{"formula": "monoclinic LaHTeS", "sg": "Pm", "xc": "r²SCAN", "calculated band gap [eV]": 2.24}
{"formula": "GeSe2", "sg": "Fdd2", "xc": "MACE-MPA-0 (machine-learned potential)", "volume [Å³/atom]": 31.4}
{"formula": "Sc2Se3", "sg": "Immm", "case": "+1% uniaxial strain along [010]", "lab value": "unstrained Sc2Se3 (Fddd): band gap = 2.13 eV", "xc": "SCAN+rVV10", "calculated smallest direct gap [eV]": 1.578}
{"formula": "Rb2Li2CaZnSe4", "sg": "C222", "xc": "r²SCAN", "formation energy [eV/atom]": -1.44}
{"formula": "cubic ordered Cd₀.₇₅Zn₀.₂₅O", "sg": "P4̄3m", "case": "+1% biaxial strain in the (110) plane", "xc": "GGA-PBEsol", "lowest optical phonon at the zone centre (negative if imaginary) [cm⁻¹]": 73.13}
{"formula": "Ba2IrO6", "sg": "Fm-3m", "xc": "GGA-PBEsol", "volume [Å³/atom]": 14.6}
{"formula": "In2Al4P3As3", "sg": "P3m1", "xc": "HSE", "calculated smallest direct gap [eV]": 1.730}
{"formula": "rhombohedral Ga₇P₃As₂Sb₂", "sg": "R3m", "case": "+2.4% shear strain between [11-20] and [0001]", "xc": "HISS", "calculated smallest direct gap [eV]": 0.682, "energy relative to the unstrained cell [meV/atom]": 1.889, "shear stress [GPa]": 1.094}
{"formula": "trigonal ZrHf₂S₂Se₄", "sg": "P3m1", "xc": "rVV10", "volume [Å³/atom]": 24.8}
{"formula": "orthorhombic CsRb₂MgBr₅", "sg": "Immm", "case": "+1.5% biaxial strain in the (100) plane", "xc": "r²SCAN", "volume [Å³/atom]": 38.2}
{"formula": "monoclinic La₂Ni₂Zn", "sg": "C2/m", "xc": "GGA-PBEsol", "volume [Å³/atom]": 19.5}
{"formula": "MgGa2", "sg": "P6/mmm", "lab value": "MgGa2 (P63/mmc): volume = 19.01 Å³/atom (diffraction)", "xc": "GGA-PBEsol", "volume [Å³/atom]": 18.0}
{"formula": "tetragonal TiIn₃", "sg": "I4/mmm", "xc": "HSE", "elastic Debye temperature [K]": 292.4}
{"formula": "hexagonal NaScCdH₆", "sg": "P6̄", "xc": "SevenNet-l3i5 (machine-learned potential)", "formation energy [eV/atom]": -0.09}
{"formula": "monoclinic Ba₂Li₃Al", "sg": "Cm", "case": "on the lattice of Ba2Zn3Al", "xc": "HSE", "remark": "doubtful: the average over energy may be far from the value at the Fermi level itself, and can even change the other way", "density of states within about 0.2 eV of the Fermi level [states/eV per atom]": 0.414}
{"formula": "hexagonal MgMoN₂", "sg": "P6₃mc", "lab value": "MgMoN2 (P63/mmc): volume = 9.68 Å³/atom (298 K, diffraction)", "xc": "HSE", "volume [Å³/atom]": 10.6}